Computed values

Formula; Space group; System; Method; Remark; Result; experimental value
Ni₂RuCoGe₄; Pm; -; PBEsol; -; DOS near EF (about ±0.2 eV) 0.404 states/eV per atom; -
Ge₅Si; P3̄m1; ε_biax = -3% in the (0001) plane; SCAN; -; "E_strain 26.79 meV atom⁻¹; average in-plane stress (σxx + σyy)/2 (tensile > 0) -6.914 GPa"; -
ZnSiO3; R3m; -; r2SCAN+D3(BJ); -; average volume per atom 10.2 Å³ per atom; ZnSiO3 (C2/c): volume 11.05 Å³/atom (diffraction)
Co₂GeWO₇; Cm; -; PBE; -; maximum spin magnetic moment on a single atom 2.533 Bohr magnetons; -
InNa₃F₆; Fm3̄m; -; MACE-MPA-0+D3(BJ) (machine-learned potential); without LO-TO splitting; highest-frequency Γ mode without LO–TO splitting 534 cm⁻¹; -
Bi₅SbSe₂Te₇; P3m1; ε_biax = +1% in the (0001) plane; rVV10; -; "E_strain 1.320 meV atom⁻¹; average in-plane stress (σxx + σyy)/2 (tensile > 0) 0.611 GPa"; -
Cu₇InO₄; C2/m; ε_biax = +2.25% in the (001) plane; PBE0; -; calculated bandgap energy 2.02 eV; -
ReMo₃S₄Se₄; Pm; ε_biax = -2.4% in the (001) plane; PBE+D3(BJ); -; "DOS near EF (about ±0.4 eV) 0.226 states/eV per atom; E_strain 14.78 meV atom⁻¹; average in-plane stress (σxx + σyy)/2 (tensile > 0) -5.514 GPa"; -
ordered W₀.₅Mo₀.₅S₂; -; atomically thin sheet; rSCAN; doubtful: it includes the strain energy of another functional's geometry; E_form -0.95 eV/atom; -
hexagonal La₂O₃; P3̄m1; +6.75% [11̄00]/[112̄0] shear strain; r2SCAN; -; calculated bandgap energy 4.13 eV; unstrained La2O3 (P-3m1): band gap 6.0 eV (approximate)
MgCeLuGe2; Cmmm; -; PBE; -; calculated bandgap energy 0.00 eV; -
Ga₂Co₃Dy; P6/mmm; -; PBE; -; average volume per atom 14.8 Å³ per atom; -
FeO; Fm3̄m; initial structure: R3̄m; BLYP; doubtful: it includes the strain energy of another functional's geometry; relative energy (rocksalt phase = 0) 0.02 meV atom⁻¹; -
cubic perovskite TiCdO₃; Pm3̄m; -; r2SCAN; -; calculated bandgap energy 0.59 eV; TiCdO3 (Pnma): band gap 2.8 eV (powder, diffuse reflectance)
NbNaO₃; Amm2; -; HSE06@PBE; -; calculated bandgap energy 3.92 eV; NbNaO3 (Pbcm): band gap 3.4 eV (photoconductivity)
ZrSi₅N₈; Pm; same cell size and shape as GeSi₅N₈; GFN1-xTB (tight binding); -; calculated smallest direct gap 1.642 eV; -
LiYZn4Ge4; P4mm; -; r2SCAN; -; DOS near EF (about ±0.2 eV) 0.152 states/eV per atom; -
ordered AgCuSe₀.₅Te₀.₅; P4mm; -; PBEsol; -; E_form -0.01 eV/atom; -
HgCdMgSe₃; P3m1; -; HSE06; -; calculated smallest direct gap 1.151 eV; -
Sn₅Li₁₃; P3̄m1; -; r2SCAN; -; DOS near EF (about ±0.4 eV) 0.176 states/eV per atom; -
Zr₄CAs₄; I4/mmm; ε_biax = +4.5% in the (001) plane; PBEsol; -; "E_strain 41.26 meV atom⁻¹; average in-plane stress (σxx + σyy)/2 (tensile > 0) 5.745 GPa"; -
ordered GeS₀.₅Se₀.₂₅Te₀.₂₅; Pm; ε_biax = +2% in the (001) plane; rev-vdW-DF2; -; "b lattice parameter 3.926 angstrom; c lattice constant 10.87 angstrom; volumetric mass density 4.783 g/cm³; avg. NN distance rNN 2.501 angstrom; shortest Te–neighbor distance in the first coordination shell 2.743 angstrom; d_max from Te to its first coordination shell 3.395 angstrom"; -
Li₄BN₂Cl; P4/mmm; -; PET-OMat-S (machine-learned potential); -; min. optical phonon freq. at Γ (imag. as negative) 158.5 cm⁻¹; -
ordered Al₁.₅Ga₀.₅O₃; Cm; ε_biax = -3% in the (010) plane; PBEsol; without LO-TO splitting; highest-frequency Γ mode without LO–TO splitting 852 cm⁻¹; -
InBN₂; R3m; -; AM05; -; average volume per atom 10.5 Å³ per atom; -
NASICON-type Ti₄CaP₆O₂₄; -; -; PBEsol; -; average volume per atom 13.0 Å³ per atom; -
SnGe2SiO8; Cmm2; -; rigid-ion Morse (force field); -; bulk modulus 270 GPa; -
anatase-type SnO₂; -; ε_biax = +2.4% in the (001) plane; HSE06@PBE; -; calculated bandgap energy 3.06 eV; unstrained SnO2 (P42/mnm): band gap 3.6 eV (0 K)
Ga₃As₂Bi; I4̄m2; -; PBE; -; "Voigt–Reuss–Hill shear modulus 28.18 GPa; E_VRH 71.02 GPa; C11 89.79 GPa; C12 24.39 GPa; C13 34.48 GPa; C33 77.92 GPa"; -
ordered LaGa₀.₅Al₀.₅O₃; R3̄; -; PBE+D3; -; electron band mass 1.51 m0; -
Ti₂FeMnO₆; R3; -; MACE-MPA-0 (machine-learned potential); not the ground state; min. optical phonon freq. at Γ (imag. as negative) 121.5 cm⁻¹; -
bcc Bi; -; -; PBEsol; -; bulk modulus 60 GPa; Bi (R-3m): bulk modulus 30.973 GPa (298 K, isothermal)